Calculated properties

Calculations on YHBrI (P63mc) with MACE-MPA-0+D3(BJ) (machine-learned potential) (remark: without LO-TO splitting) yield a highest Γ-point phonon frequency of 978 cm-1.
Calculations on TiMnCoSn (F-43m) (+1.5% biaxial strain in the (001) plane) with HISS (remark: without LO-TO splitting) yield a highest Γ-point phonon frequency of 303 cm-1.
Calculations on rhombohedral CuSnAsTe (R3m, no. 160) with LDA (remark: without LO-TO splitting) yield a highest Γ-point phonon frequency of 237 cm-1.
Calculations on CdSiN2 (I-42d) with r2SCAN (remark: without LO-TO splitting) yield a highest Γ-point phonon frequency of 921 cm-1.
Calculations on cubic RhLiCu₄ (F4̄3m, no. 216) with PET-MAD-S 1.6 (machine-learned potential) (remark: without LO-TO splitting) yield a highest Γ-point phonon frequency of 384 cm-1.
Calculations on NbW2 (C2/m) with r2SCAN (remark: without LO-TO splitting) yield a highest Γ-point phonon frequency of 264 cm-1.
With LDA, we obtain for HfRuRhIn (F-43m) (remark: without LO-TO splitting) a highest Γ-point phonon frequency of 203 cm-1.
With PBEsol, we obtain for Ca2CN2O (R-3m) (remark: without LO-TO splitting) a highest Γ-point phonon frequency of 2179 cm-1.
As measured, unstrained PbSe (NaCl type, Fm-3m) has a zone-centre TO phonon of 44 cm⁻¹ (77 K). With rVV10, we obtain for rock-salt PbSe (Fm-3m) (+6.75% shear strain between [110] and [001]) (remark: without LO-TO splitting) a highest Γ-point phonon frequency of 55 cm-1.
With r2SCAN, we obtain for trigonal Mg₂Cd₃HgS₆ (P3m1, no. 156) (remark: without LO-TO splitting) a highest Γ-point phonon frequency of 388 cm-1.
When GaP (zinc blende, F-43m) is measured, the highest zone-centre phonon is 367 cm⁻¹ (Raman spectroscopy). With PET-OMAD-S (machine-learned potential), we obtain for wurtzite gallium phosphide (remark: without LO-TO splitting) a highest Γ-point phonon frequency of 355 cm-1.
Calculations on Sr2AlNbO6 (P4/mmm) with PBEsol (remark: without LO-TO splitting) yield a highest Γ-point phonon frequency of 756 cm-1.
Calculations on cubic La₃SnO (Pm3̄m, no. 221) (biaxially strained by -1.6% in the (001) plane) with LDA (remark: without LO-TO splitting) yield a highest Γ-point phonon frequency of 407 cm-1.
Calculations on Ag2HgGeS4 (I-42m) with PET-OMAD-S (machine-learned potential) (remark: without LO-TO splitting) yield a highest Γ-point phonon frequency of 359 cm-1.
Calculations on orthorhombic TaNb₅As₂P₄ (Imm2, no. 44) with PBEsol (remark: without LO-TO splitting) yield a highest Γ-point phonon frequency of 389 cm-1.
Calculations on Fr2PdH6 (Fm-3m) (at 1 GPa) with PBEsol (remark: without LO-TO splitting) yield a highest Γ-point phonon frequency of 1955 cm-1.
Calculations on NbMoSi2 (Imm2) with PET-OMat-S (machine-learned potential) (remark: without LO-TO splitting) yield a highest Γ-point phonon frequency of 399 cm-1.
With PBEsol, we obtain for trigonal CaNi₂PdZn₂ (P3̄m1, no. 164) (remark: without LO-TO splitting) a highest Γ-point phonon frequency of 251 cm-1.
With MACE-MPA-0 (machine-learned potential), we obtain for orthorhombic Ta₂NbWAg₂ (Cmmm, no. 65) (remark: without LO-TO splitting) a highest Γ-point phonon frequency of 171 cm-1.
Calculations on ZrAgZn2 (F-43m) with PBEsol (remark: without LO-TO splitting) yield a highest Γ-point phonon frequency of 201 cm-1.
With PBEsol, we obtain for cubic Rb₂NaHgF₆ (Fm3̄m, no. 225) (remark: without LO-TO splitting) a highest Γ-point phonon frequency of 447 cm-1.
With GFN1-xTB (tight binding), we obtain for fluorite-type nickel disilicide (applied [110]–[001] shear of +6.75%) (remark: without LO-TO splitting) a highest Γ-point phonon frequency of 226 cm-1.
Experimentally, HgS (P3221) has a highest zone-centre phonon of 347.6 cm⁻¹ (cinnabar, powder, Raman spectroscopy). Calculations on cinnabar (mercury sulfide) (P3₂21, no. 154) with r2SCAN (remark: without LO-TO splitting) yield a highest Γ-point phonon frequency of 346 cm-1.
Calculations on Mg2Zn2S3Te (P3m1) (at 4 GPa) with PET-MAD-S 1.6 (machine-learned potential) (remark: without LO-TO splitting) yield a highest Γ-point phonon frequency of 433 cm-1.
With optPBE-vdW, we obtain for monoclinic PtSSe (C2/m, no. 12) (+2.4% biaxial strain parallel to (100), zero out-of-plane strain) (remark: without LO-TO splitting) a highest Γ-point phonon frequency of 301 cm-1.
With PBEsol, we obtain for TiPd3 (I4/mmm) (remark: without LO-TO splitting) a highest Γ-point phonon frequency of 209 cm-1.
Calculations on monoclinic InGaS₂Se (Cm, no. 8) with HSE06 (remark: without LO-TO splitting) yield a highest Γ-point phonon frequency of 330 cm-1.
With PBEsol, we obtain for hexagonal RbYS₂ (P6₃/mmc, no. 194) (+2.25% biaxial strain parallel to (101̄0), zero out-of-plane strain) (remark: without LO-TO splitting) a highest Γ-point phonon frequency of 296 cm-1.
With PET-OMat-S+D3(BJ) (machine-learned potential), we obtain for Cu2CdGeTe4 (I-42m) (-1.6% uniaxial strain along [001]) (remark: without LO-TO splitting) a highest Γ-point phonon frequency of 229 cm-1.
With r2SCAN, we obtain for trigonal Mg₂STe (P3m1, no. 156) (ε_[0001] = -1%, uniaxial) (remark: without LO-TO splitting) a highest Γ-point phonon frequency of 371 cm-1.
Calculations on cubic KNaTa₂O₆ (Fm3̄m, no. 225) (biaxially strained by -4.5% in the (001) plane) with PBEsol (remark: without LO-TO splitting) yield a highest Γ-point phonon frequency of 1113 cm-1.
With PBEsol, we obtain for AuCuGa2O4 (P-6m2) (remark: without LO-TO splitting) a highest Γ-point phonon frequency of 727 cm-1.